Benchmark for CsDyZnSe3 (Cmcm)

Volume
- calculated, r²SCAN: 30.46 Å³/atom
- calculated, r²SCAN+rVV10: 29.48 Å³/atom
- expt.: 29.59 Å³/atom (153 K, diffraction)

Density
- calculated, r²SCAN+rVV10: 5.61 g/cm³
- calculated, r²SCAN: 5.43 g/cm³
- expt.: 5.59 g/cm³ (orthorhombic, 153 K, X-ray density from lattice parameters)